First-principles data

When Tc5Si3 in I4/mcm is calculated with r²SCAN, the reflectivity for light of wavelength 450 nm is 53 %, the reflectivity for light of wavelength 550 nm is 53 %, the reflectivity for light of wavelength 633 nm is 56 % and the reflectivity for light of wavelength 650 nm is 56 %.
When Mn2NiAl in I-4m2 is calculated with r²SCAN, the Ni atomic magnetic moment μ(Ni) is 0.33 μ_B.
We ran r2SCAN+rVV10 on laitakarite (Bi4Se3) in R-3m (remark: metallic, and in good metals electrons carry most of the heat) and found that its bulk modulus divided by modulus of rigidity is 1.88, its speed of longitudinal sound waves is 2.81 km/s, its transverse speed of sound is 1.56 km/s, its average sound velocity is 1.74 km/s, its Debye temperature θD is 166 K and its minimum lattice thermal conductivity is 0.34 W/(m·K).
When α-lithium pentaferrite is calculated with HSE06, the computed smallest direct band-gap energy Eg,dir is 3.34 eV.
When ZrIr in Pm-3m is calculated with r²SCAN (remark: elastically unstable), the stiffness coefficient c11 is 177 GPa, the stiffness coefficient c12 is 215 GPa and the stiffness coefficient c44 is 56.0 GPa.
When Os2Al3 in I4/mmm is calculated with r²SCAN, the ΔHf is -0.6 eV atom⁻¹.
When C14H18N6 in P-1 is calculated with HSE06, the computed Eg is 5.0 eV.
When La4CoInBi in Cmcm is calculated with r²SCAN, the average Bader volume of La is 26.6 Å3, the average Bader volume of Co is 20.6 Å3, the average Bader volume of In is 48.4 Å3 and the average Bader volume of Bi is 49.8 Å3.
We ran r2SCAN+rVV10 on Rb4AsH in C2/c and found that its EFG Vzz (As) is 5.30 ×10²¹ V/m², its ηQ(As) is 0.24, its size of the As NMR quadrupolar coupling CQ is 39.8 MHz, its highest nuclear quadrupole resonance frequency of arsenic is 20.1 MHz, its EFG Vzz (H) is -0.015 ×10²¹ V/m² and its ηQ(H) is 0.80.
When LaMg2Ni in Cmcm is calculated with r²SCAN, the V/N is 22 A^3/atom. In experiments on LaMg2Ni (Cmcm), the volume is 22.75 Å³/atom (diffraction).
When CoZn15 in P-6m2 is calculated with r²SCAN, the V/N is 14 A^3/atom.
When Rh5Al6 in Immm is calculated with r²SCAN, the density of electronic states at εF is 0.29 per eV per atom.
When Pd25Ge9 in P-3 is calculated with r²SCAN, the 4d-projected electron count per Pd site in the occupied bands is 9.3, the EF-referenced center of mass of the occupied Pd 4d partial DOS is -3.02 eV, the 4s-projected electron count per Ge site in the occupied bands is 1.4, the EF-referenced center of mass of the occupied Ge 4s partial DOS is -9.41 eV, the 4p-projected electron count per Ge site in the occupied bands is 2.7 and the EF-referenced center of mass of the occupied Ge 4p partial DOS is -4.29 eV.
We ran r²SCAN on Ba3In4O9 in R32 and found that its compression modulus is 121 GPa.
We ran r²SCAN on Sr2YF8 in P-1 and found that its stiffness coefficient c24 is -3.7 GPa, its stiffness coefficient c25 is 8.5 GPa, its stiffness coefficient c26 is -11.9 GPa, its stiffness coefficient c34 is 19.1 GPa, its stiffness coefficient c35 is 3.1 GPa and its stiffness coefficient c36 is -7.6 GPa.
When UPdSi in Pnma is calculated with r²SCAN, the largest sphere-integrated spin magnetic moment is 2.32 μ_B and the energy difference E_non-AM − EAM between the most stable non-altermagnetic and altermagnetic orders is -19 meV per magnetic atom. In experiments on it, the ordered moment is 1.4 μB (for U, at 3.5 K, by neutron diffraction, on a powder).